With hybrid DFT (HSE06), we obtain for SnO₂ [P3₁21] a volume of 18.4 Å³/atom. Experiment gives SnO2 (P42/mnm) a volume of 11.92 Å³/atom (diffraction).
With anisotropic Eliashberg theory in r2SCAN, we obtain for Sc₃ZrN₃ [I-43m] a superconducting temperature by anisotropic Eliashberg theory in r2SCAN, with any correction for spin-orbit coupling of 0.0 K.
Calculations on CaCu2O2 [I41/amd] with r2SCAN+rVV10 yield an energy of formation of -1.56 eV/atom.
Calculations on CuNiSbS3 [P212121] (temperature: 600, carriers: electrons, doping: 19) with r2SCAN's bands with HSE06's correction to the gap (with spin-orbit coupling) yield a calculated band gap with spin-orbit coupling of 1.33 eV.
With PBEsol, harmonic, we obtain for YGa₂ [P6/mmm] (element: Ga) a lowest optical phonon at Γ (negative if imaginary) by PBEsol of 37 cm⁻¹, a highest phonon at Γ without the LO shift by PBEsol of 274 cm⁻¹, a lowest phonon among the waves that double the cell (negative if imaginary) by PBEsol of 41 cm⁻¹, a most imaginary phonon (negative, or 0 if there is none) by PBEsol of 0 cm⁻¹, a top of the phonon spectrum by PBEsol of 283 cm⁻¹ and a mean phonon frequency by PBEsol of 147 cm⁻¹.
Calculations on Y₄RuCd [F-43m] with DFT (r2SCAN) yield a bulk modulus of 61 GPa.
With r2SCAN+rVV10, we obtain for ZnIn₂GeP₄ [I-42m] a net moment of 0.00 μB/atom.
With Boltzmann equation in r2SCAN, we obtain for zinc-blende AlAs a share of the lattice thermal conductivity that is tunnelling between modes at 300 K by the Boltzmann equation in r2SCAN of 0.32 %, a ratio of the best direction's lattice thermal conductivity to the worst's at 300 K by the Boltzmann equation in r2SCAN of 1.00, a lattice thermal conductivity in its worst direction at 300 K by the Boltzmann equation in r2SCAN of 101.82 W/(m K), a mean width of the phonons, as a share of their frequency, at 300 K by the Boltzmann equation in r2SCAN of 0.28 %, a mean lattice thermal conductivity at 300 K by the Boltzmann equation in r2SCAN of 101.82 W/(m K) and a mean lattice thermal conductivity in r2SCAN at 300 K in grains of 20 nm of 9.43 W/(m K). In experiments on AlAs (F-43m), the thermal conductivity is 0.8 W/(cm K) (300 K).
Calculations on RuAs [Pnma] with DFT (r2SCAN) yield a largest atomic moment of 0.32 μB, a magnetisation of 0.00 T, a size of the spin polarisation at Fermi level of 0.00 % and a lead of parallel spins over the best other order of -13 meV per magnetic atom.
Calculations on Bi₄Ta₂O₁₁ [P-1] with r2SCANh yield an electronic permittivity of 5.33, a lowest optical vibration at Γ of 43 cm⁻¹ and a highest vibration at Γ, with the longitudinal shift of 916 cm⁻¹.
Calculations on VO [Pmmn] with r2SCAN+U yield a lowest optical vibration of 197 cm⁻¹.
With hybrid DFT (HSE06), we obtain for CuZn₂AlSe₄ [I-42m] a lattice thermal conductivity in its best direction at 300 K by the Boltzmann equation in HSE06 of 8.13 W/(m K).